Compound & Symmetry & Case & Method & Remark & Highest zone-center phonon frequency [cm⁻¹] & observed \\
\hline
4H-ZnS & P63mc & started as P63mc & GGA-PBE & without LO-TO splitting & 324 & ZnS (F-43m): highest zone-centre phonon 278 cm⁻¹ (at 16 K, by Raman scattering) \\